monoclinic MoWS4 in C2/m, no. 12, two-dimensional (2D) nanosheet, 1-layer; LAK; E_vac − E_VBM 6.03 eV
cubic Fe (iron) in Im-3m, no. 229, (0 0 1) facet, film 13.8 angstroms in thickness; LDA; surface energy 3.43 J m-2; vs observed: Fe (Im-3m): mean surface energy 2 J/m²
trigonal NbTaC2 in P-3m1, no. 164, (10-10) facet, film 8.1 angstroms in thickness; GGA-PBE (remark: doubtful: it includes the strain energy of another functional's geometry); surface energy 2.04 J m-2
wurtzite gallium nitride in P6_3mc, no. 186, C_N defect, substituted fraction x = 1/18; LDA; calculated largest energy gap near the Fermi level 1.543 eV; calculated occupied-unoccupied gap 0.000 eV; vs observed: undoped GaN (hexagonal, P63mc): band gap 3.4 eV
C54 TiSi2 in Fddd, (100) surface, 6.0 Å film; GGA-PBEsol; N(E) within ~0.2 eV of EF 0.718 states/eV per atom
cubic Rb3CsH4 in Pm-3m, no. 221; GGA-PBEsol; harmonic mean of the directional hole effective masses 0.718 mₑ; arithmetic mean of the Voigt and Reuss shear moduli 8.55 GPa; isotropic Young's modulus in the Voigt–Reuss–Hill (VRH) scheme 20.68 GPa; highest Γ-point phonon frequency of the simulation cell 596.7 1/cm; energy relative to the composition-weighted average of CsH and RbH in their Fm-3m forms 9.328 meV per atom
α-lead(II) oxide in P4/nmm, no. 129, two-dimensional (2D) nanosheet, 3L; PBE0@PBE; calculated direct gap Eg,dir 3.718 eV; vs observed: bulk PbO (P4/nmm): smallest direct gap 2.84 eV (300 K, optical absorption)
rhombohedral In2TeSe in R3m, no. 160; PET-OMAD-S+D3(BJ) (machine-learned potential); frequency of the lowest Γ-point optical mode (negative values denote imaginary frequencies) 30.88 1/cm
trigonal Co7Ir3 in P3m1, no. 156; r²SCAN; N(E) within ~0.4 eV of EF 0.924 states/eV per atom; spin polarisation of the electronic states near the Fermi level -37.81 %; highest spin magnetic moment among all atomic sites 1.975 μB
orthorhombic GaZnMg14 in Amm2, no. 38, Au_Mg defect (site 7 of 7), substituted fraction x = 1/28; r2SCAN+D4; N(E) within ~0.4 eV of EF 0.354 states/eV per atom
trigonal CuAuSb2 in P-3m1, no. 164, (10-10) facet, film 11.1 angstroms in thickness; GGA-PBEsol; N(E) within ~0.2 eV of EF 0.316 states/eV per atom
rhombohedral Al2GaScO6 in R3, no. 146; r²SCAN; compression modulus 224 GPa
Pt3SSe5 in P3m1, neutral Pt vacancy (site 2 of 3), 36-atom cell; PBE+D3(BJ); mean outward relaxation of the nearest neighbours around the defect 0.044 Å; maximum host-atom displacement 0.197 Å
monoclinic HfZrSi2 in P2_1/m, no. 11, In_Si defect (next to 3 Hf, 2 Si and 4 Zr), substituted fraction x = 1/16; LDA (remark: doubtful: it includes the strain energy of another functional's geometry); substitutional energy 2.05 eV
BiSb3Se4Te2, neutral Vac_Se defect (site 2 of 4) in a sheet, 20 atoms per supercell, pure elements as reference; rev-vdW-DF2 (remark: doubtful: it includes the strain energy of another functional's geometry); defect formation energy 1.31 eV
orthorhombic AuPd2Mn3 in Cmmm, no. 65, (0 1 0) facet, film 18.1 angstroms in thickness; GGA-PBE; N(E) within ~0.2 eV of EF 0.628 states/eV per atom; spin polarisation of the electronic states near the Fermi level -52.36 %; highest spin magnetic moment among all atomic sites 4.285 μB